DFT results

According to LDA, AlSbSe (space group P21/m) has a formation energy of -0.4 eV/atom.

At the PBEsol level, Sn4Si9C (space group Cm) (uniaxial strain ε = -1.6% along [001]) shows an energy relative to the unstrained cell of 2.466 meV/atom and a uniaxial stress, positive in tension of -2.292 GPa.

According to r2SCAN+D3(BJ), C4H4N8O2 (space group P2_1/c) has a lattice constant a of 7.606 Å, a lattice constant b of 6.304 Å, a lattice constant c of 7.722 Å, a density of 1.844 g/cm³, a mean distance to the nearest neighbour of 1.169 Å and a β of the conventional cell of 107.5 °. Experimentally, it has a = 7.581, b = 6.325, c = 7.891 Å (single crystal, 153 K, single-crystal X-ray diffraction, on the paper's own axes).

According to rev-vdW-DF2, CdSn2O3 (space group P4mm) has a lattice constant a of 3.939 Å, a lattice constant c of 13.80 Å, a density of 6.168 g/cm³ and a mean distance to the nearest neighbour of 2.229 Å.

At the PBEsol level, BaSrPb2Zn2N4 (space group Amm2) (on the lattice of BaSrCa2Zn2N4) shows a calculated band gap of 0.0 eV.

At the HSE06 level, CsPbBr3 (space group P4/mbm) (+2.4% biaxial strain in the (001) plane) shows a calculated smallest direct gap of 2.647 eV, a hole mass (harmonic mean over directions) of 0.223 m_e, an energy relative to the unstrained cell of 5.103 meV/atom and a mean in-plane stress, positive in tension of 0.761 GPa. Experiment gives unstrained CsPbBr3 (Pnma) a hole mass of 0.24 m_e (single crystal, angle-resolved photoelectron spectroscopy).

According to LAK, Ca2HfTiO6 (space group I4/m) (+0.8% uniaxial strain along [100]) has a calculated band gap of 3.7 eV.

According to LDA, C18H12F4 (space group P-1) has a calculated smallest direct gap of 1.562 eV.

According to HSE06, Mg4ScSe5 (space group I4/mmm) has a density of states within about 0.2 eV of the Fermi level of 0.170 states/eV per atom.

At the PET-MAD-S 1.6 (machine-learned potential) level, Ca3Mg6Sb2NAs3 (space group P31m) shows a lowest optical phonon at the zone centre (negative if imaginary) of 93.78 cm⁻¹.

At the r2SCAN-L level, Pb2SnNb3O9 (space group Cmmm) shows a density of states within about 0.4 eV of the Fermi level of 0.380 states/eV per atom.

According to r2SCAN, Pt2Cu3 (space group I4/mmm) has an elastic constant C33 of 202.0 GPa, an elastic constant C44 of 110.6 GPa, a Poisson's ratio (Hill average) of 0.362, a longitudinal speed of sound in a polycrystal of 4.374 km/s, a transverse speed of sound in a polycrystal of 2.031 km/s and an elastic Debye temperature of 289.4 K.

According to PBEsol, Mn2GeSe4 (space group I-42m) (uniaxial strain ε = -0.8% along [001]) (remark: doubtful) has a hole mass (harmonic mean over directions) of 2.387 m_e.

At the TPSS level, Pd4CuAgSn2 (space group P4/nmm) shows a density of states within about 0.4 eV of the Fermi level of 0.400 states/eV per atom.

At the HSE06 level, strontium hafnium oxide (SrHfO3) (space group Cmcm) (uniaxial strain ε = +1% along [100]) shows a longest distance from O to its first shell of neighbours of 2.075 Å and a mean transverse strain of -0.196 %.

According to PBEsol+DMFT, Ni3Pt4Cu (space group P4/mmm) has a largest lasting moment of a d shell in the paramagnet of 0.339 μB, a largest instantaneous moment of a d shell of 1.062 μB and a mass enhancement of the quasiparticles of 1.533.

At the LDA level, V2MoGe2 (space group P4/mbm) (+2% (110) biaxial strain, out-of-plane dimension fixed) shows a calculated band gap of 0.0 eV.

At the r2SCAN+rVV10 level, Co6NiTa2Sn2 (space group P3m1) shows a density of states within about 0.4 eV of the Fermi level of 1.021 states/eV per atom.

At the DD-r2SCANH level, SnO2 (space group Fd-3m) shows a calculated band gap of 5.1 eV. As measured, SnO2 (phase not stated) has a band gap of 3.6 eV (bulk, approximate).

At the BLYP level, HgSnZn2Te4 (space group C2/m) (remark: doubtful: it includes the strain energy of another functional's geometry) shows a formation energy of -0.2 eV/atom.

At the LAK level, Na2InGaTe4 (space group Amm2) (remark: doubtful) shows a hole mass (harmonic mean over directions) of 1.123 m_e.

According to HSE06, LaZrPd6 (space group P4/mmm) (+1.5% axial strain along [100] at fixed cross-section) has a density of states within about 0.2 eV of the Fermi level of 0.162 states/eV per atom.

According to PET-MAD-S 1.6 (machine-learned potential), PdInF6 (space group P2_1/c) has a shear modulus (Hill average) of 22.51 GPa, a Young's modulus (Hill average) of 54.99 GPa, a highest zone-centre vibration of the computed cell of 575.2 cm⁻¹, an energy relative to the P-1 order of -68.83 meV/atom, a Poisson's ratio (Hill average) of 0.221 and a longitudinal speed of sound in a polycrystal of 3.502 km/s.

According to PBEsol, NaAgGa2S4 (space group I-42m) has a mean electron effective mass of 0.20 m_e.